Simulation summary

SnCdS2 [P-3m1] was studied in TM, where its formation energy equals -0.5 eV per atom. Within SCAN0, tetragonal Hg$_{2}$GeTe$_{4}$ [I$\bar{4}$2m, no. 121] is found to have a calculated band gap of 1.7 eV. As measured, Hg2GeTe4 (I-4) has a band gap of 0.4 eV (polycrystal, Goldsmid-Sharp estimate from the measured Seebeck maximum).